First-principles data

With DFT-r2SCAN, we obtain for Ag2AuIn (P4/mmm, No. 123) a theoretical density of 11.91 g/cm³, a mean nearest-neighbour distance of 2.908 angstrom, a lattice constant a of 4.112 angstrom, a length of lattice vector c of 4.351 angstrom and a mean Ag-site bond distance (CN = 12) of 2.965 angstrom.
With DFT-r2SCAN, we obtain for columbite cadmium metaniobate a theoretical density of 5.816 g/cm³, a mean nearest-neighbour distance of 1.909 angstrom, a lattice constant a of 14.86 angstrom, a b-axis length of 5.893 angstrom, a length of lattice vector c of 5.141 angstrom and a mean Cd-site bond distance (CN = 6) of 2.300 angstrom. When it is measured, the density is 5.93 g/cm³ (single crystal, 290 K) and a = 14.782 Å (powder X-ray diffraction, on the paper's own axes).
Calculations on Hf5C4P (Immm, No. 71) with DFT-r2SCAN yield a theoretical density of 11.88 g/cm³, a mean nearest-neighbour distance of 2.314 angstrom, a lattice constant a of 3.339 angstrom, a b-axis length of 4.809 angstrom, a length of lattice vector c of 16.91 angstrom and a mean P-site bond distance (CN = 6) of 2.500 angstrom.
Calculations on Ba2Zn2As2O (I4/mmm, No. 139) with DFT-r2SCAN yield a theoretical density of 5.797 g/cm³, a mean nearest-neighbour distance of 2.507 angstrom, a lattice constant a of 4.438 angstrom, a length of lattice vector c of 16.61 angstrom and a mean Zn-site bond distance (CN = 2) of 2.219 angstrom.
With HSE06+D3, we obtain for Xe (xenon) (P6_3/mmc, No. 194) (at a pressure of 4 GPa) a theoretical density of 5.074 g/cm³, a mean nearest-neighbour distance of 3.931 angstrom and a closest interatomic contact involving xenon of 3.931 angstrom. In the lab, Xe (solid, Fm-3m) at ambient pressure shows a density of 3.6 g/cm³.
Calculations on Nb4ZrC4 (I4/m, No. 87) with DFT-r2SCAN yield a theoretical density of 7.346 g/cm³, a mean nearest-neighbour distance of 2.130 angstrom, a lattice constant a of 7.191 angstrom, a length of lattice vector c of 4.466 angstrom and a mean Nb-site bond distance (CN = 5) of 2.225 angstrom.
With DFT-r2SCAN, we obtain for TaMoSi2C4 (P3m1, No. 156) (P3m1 configuration, 30% heteroatomic pairs) a theoretical density of 6.618 g/cm³, a mean nearest-neighbour distance of 1.948 angstrom, a lattice constant a of 3.166 angstrom and a length of lattice vector c of 22.04 angstrom.
With DFT-PBEsol, we obtain for Ce2AgAuSn2 (P3m1) a theoretical density of 9.482 g/cm³, a mean nearest-neighbour distance of 2.902 angstrom, a lattice constant a of 4.752 angstrom, a length of lattice vector c of 7.367 angstrom and a mean Sn-site bond distance (CN = 3) of 2.810 angstrom.